Calculations on In₅IrCa (#123) with r2SCAN yield a cell volume per atom of 23.3 Å³/atom.
Calculations on Zr₃Ba₂S₈ (#12) with r2SCAN yield a cell volume per atom of 27.8 Å³/atom.
Calculations on Y2Zr3Si4 (P21/c) with r2SCAN+rVV10 yield a cell volume per atom of 20.1 Å³/atom.
Calculations on Ni₂La₃B₂N₃ (#139) with r2SCAN yield a cell volume per atom of 14.1 Å³/atom. As measured, it has a volume of 14.38 Å³/atom (diffraction).